When In3S4 (Cmmm) is calculated with PET-MAD-S 1.6 (machine-learned potential), the bulk modulus is 58 GPa.
When Cd3HgS2Te2 (Pm) is calculated with PBEsol, the volume is 29.4 Å³ per atom.
When CF4 (Cmc21) is calculated with rev-vdW-DF2, the calculated smallest direct gap is 9.024 eV.
When C18H12 (C2/c) is measured, the optical gap is 3.3 eV (20 K, transmission EELS). When C18H12 (C2/c) is calculated with SCAN+rVV10, the calculated band gap is 2.63 eV.
We ran r²SCAN on SrPdBr6 (R-3) (+2% uniaxial strain along [1-100]) and found that its energy relative to the unstrained cell is 0.579 meV/atom and its uniaxial stress, positive in tension is 0.314 GPa.
We ran GFN1-xTB (tight binding) on Ga3Al2P4Sb (Cm) and found that its volume is 22.8 Å³ per atom.
When FeCo2Sn (P4/mmm) is calculated with r²SCAN, the energy of formation is -0.02 eV per atom.
We ran PBEsol+DMFT on Y2ScMo9 (R-3m) and found that its largest lasting moment of a d shell in the paramagnet is 0.114 μB, its largest instantaneous moment of a d shell is 1.799 μB and its mass enhancement of the quasiparticles is 1.101.
We ran HSE06 on Cd6BeS3Te4 (R3m) and found that its calculated smallest direct gap is 0.948 eV.
When Al2Ti2O7 (C2/c) is calculated with r²SCAN, the energy of formation is -3.29 eV per atom.
When Pd3CuIn2 (P3m1) is calculated with HSE06, the calculated band gap is 0.00 eV.
When Co5Pt4Ni (Pmmm) is calculated with r2SCAN+rVV10, the energy of formation is -0.11 eV per atom.
We ran r²SCAN on Ni2TiO4 (Fd-3m) and found that its density is 5.281 g/cm³, its mean distance to the nearest neighbour is 1.905 Å, its lattice constant a is 8.324 Å and its mean distance from the Ni site to its 6 nearest neighbours is 2.057 Å.
We ran HSE06 on GeSi9C2 (P3m1) and found that its density of states within about 0.4 eV of the Fermi level is 0.067 states/eV per atom.
When Sr2CrNbO6 (C2/m) (spins alternating (110) planes) is calculated with r²SCAN (remark: doubtful: it includes the strain energy of another functional's geometry), the energy relative to the ferromagnetic start is -17.28 meV per Cr atom.
When NaGeBiTe3 (P3m1) is calculated with HSE06, the calculated smallest direct gap is 1.547 eV and the hole mass (harmonic mean over directions) is 0.440 m_e.
We ran PBEsol on AuBi2F8 (C2/m) and found that its density is 8.181 g/cm³, its mean distance to the nearest neighbour is 2.290 Å, its lattice constant a is 15.20 Å, its lattice constant b is 3.583 Å, its lattice constant c is 5.955 Å and its β of the conventional cell is 106.3 °.
We ran MS2 on AgSnTlS3 (Cmcm) (-0.8% biaxial strain in the (001) plane) and found that its calculated smallest direct gap is 0.616 eV.
We ran revTPSS on C8H18N2Te4 (C2/m) (at 2 GPa) and found that its mean electron mass is 1.16 electron masses.
When CH7Ga3O (P-1) (-2.4% biaxial strain in the (010) plane) is calculated with r2SCAN0, the calculated smallest direct gap is 4.692 eV.
We ran r²SCAN on LaZnHfAs3 (P21/m) (+1.2% uniaxial strain along [001]) and found that its density of states within about 0.4 eV of the Fermi level is 0.111 states/eV per atom, its energy relative to the unstrained cell is 0.892 meV/atom and its uniaxial stress, positive in tension is 1.004 GPa.
When Sc3Ga2Al2N7 (R3m) (on the lattice of Sc3In2Al2N7) is calculated with r2SCANh+SOC, the calculated band gap is 1.83 eV.
We ran r2SCAN+D3(BJ) on C6H4S4 (P-1) (remark: without LO-TO splitting) and found that its top optical phonon is 3225 cm⁻¹.
When Pd3Al (Pm-3m) is calculated with PET-MAD-S 1.6 (machine-learned potential), the longitudinal speed of sound in a polycrystal is 4.953 km/s, the transverse speed of sound in a polycrystal is 2.517 km/s and the elastic Debye temperature is 343.9 K.